CoY2 (#12) / r²SCAN / B0 49 GPa
Rh5Sc3B2 (#127) / r²SCAN / net magnetization 0.00 μ_B/atom
Au8Ag7SrF32 (#97) / PBE0 / net magnetization 0.02 μ_B/atom
Ni3Ge2O9H4 (#157), (10-10) slab / r2SCAN+U+rVV10 / surface energy per unit area 1.74 J/m^2
ZrRhGa (P-62m) / r²SCAN / modulus of rigidity 55 GPa / Young's modulus (Y) 149 GPa
GaSmCa (#194), (11-22) slab / r²SCAN / surface energy per unit area 1.03 J/m^2
PtRe2Ti3 (#123), (110) slab / r²SCAN / WF 4.67 eV
Zr4Nb3N8 (P-1), (-212) surface / r²SCAN / WF 2.43 eV
Pb2MgB2O6 (#12) / r²SCAN / crystal density 7.09 g/cm³ / decomposition energy ΔEd (compound minus competing phases) 30 meV atom⁻¹ / cohesive energy Ec 5.56 eV/atom
AlGeTe (R-3m), (0001) surface / the study of adsorption in HSE06 (starting from r2SCAN+rVV10's structures) / energy of adsorption of CO from the Heyd–Scuseria–Ernzerhof (HSE06) functional 0.01 eV
Ni7Mn (#225), (110) slab / r²SCAN / WF 4.45 eV
GeSb4Te6S (#164) / the study of doping limits (r2SCAN+rVV10, against HSE06's band edges) / n-type doping limit (E_CBM − EF) 0.45 eV / p-type doping limit above the VBM -0.04 eV
Cu6CdGeS8 (F-43m) / HSE06 / crystal density 4.54 g/cm³ / decomposition energy ΔEd (compound minus competing phases) 123 meV atom⁻¹
Sn2CaAs2 (#166) / r2SCAN+rVV10 / modulus of rigidity 36 GPa / Young's modulus (Y) 86 GPa
MnNb2 (#139) / r²SCAN / net magnetization 0.00 μ_B/atom
layered perovskite distrontium ruthenate / PBEsol / volume 13.3 Å^3/atom; vs measured: volume 13.75 Å³/atom (diffraction)
Ni2BiTe2 (#194), (0001) slab, nonmagnetic calculation / optB86b-vdW / surface energy per unit area 0.29 J/m^2
Sc3Al5O12 (Ia-3d) / derived from HSE06, and from the study of self-trapping (r2SCAN, with the carrier's self-interaction removed), with any spin-orbit correction / calculated Eg (incl. any SOC shift) − STH level depth 3.38 eV
Zr3GeO8 (P-43m) / r²SCAN / modulus of rigidity 99 GPa / Young's modulus (Y) 262 GPa
YNiB4 (I4/mmm), (111) surface / RPBE / RPBE molecular adsorption energy of H2 -0.07 eV
Ag2MgGeSe4 (I-4), start: HSE06 / G0W0@HSE06 / minimum direct energy gap Eg from HSE06-based G₀W₀ 1.98 eV / Eg^dir − Eg (HSE06+G0W0) 0.00 eV
BaGeSi3O9 (#188), (11-20) slab / r²SCAN / semilocal EA 3.66 eV / VBM depth below vacuum (semi-local functional) 8.48 eV
brucite Mg(OH)2 (P-3m1) / r2SCAN+rVV10 / B0 61 GPa; vs measured: bulk modulus 36.7 GPa (brucite (CdI2-type, trigonal), single crystal, 300 K, Brillouin spectroscopy)
Mg2Sn2As3P (C2) / r2SCAN+rVV10 / formation enthalpy -0.40 eV/atom